{"formula": "BaZn2O3", "sg": "Immm, orthorhombic", "xc": "r2SCAN", "remark": "without LO-TO splitting", "maximum zone-center phonon frequency (no LO-TO splitting) [cm^-1]": 552}
{"formula": "cubic pyrochlore Sc2Ge2O7", "xc": "r2SCAN0", "remark": "without LO-TO splitting", "maximum zone-center phonon frequency (no LO-TO splitting) [cm^-1]": 883}
{"formula": "AlVO4", "sg": "P-1, triclinic", "xc": "r2SCAN+U", "remark": "without LO-TO splitting", "maximum zone-center phonon frequency (no LO-TO splitting) [cm^-1]": 1057}
{"formula": "Mg6GeO8", "sg": "Fm-3m", "xc": "HSE06", "remark": "without LO-TO splitting", "maximum zone-center phonon frequency (no LO-TO splitting) [cm^-1]": 645}
{"formula": "SrLu2O4", "sg": "Pnma", "xc": "r2SCAN", "remark": "without LO-TO splitting", "maximum zone-center phonon frequency (no LO-TO splitting) [cm^-1]": 614}
{"formula": "orthorhombic BiNbO4", "observed": "highest zone-centre phonon 894 cm⁻¹ (powder, Raman scattering at room temperature)", "xc": "r2SCANh", "remark": "without LO-TO splitting", "maximum zone-center phonon frequency (no LO-TO splitting) [cm^-1]": 902}
{"formula": "ZnMnSi2O6", "sg": "C2/c", "xc": "r2SCAN", "remark": "without LO-TO splitting", "maximum zone-center phonon frequency (no LO-TO splitting) [cm^-1]": 1046}
{"formula": "wurtzite ZnO", "sg": "P63mc", "observed": "highest zone-centre phonon 551.7 cm⁻¹ (single crystal, 10 K, inelastic neutron scattering)", "xc": "r2SCANh", "remark": "without LO-TO splitting", "maximum zone-center phonon frequency (no LO-TO splitting) [cm^-1]": 557}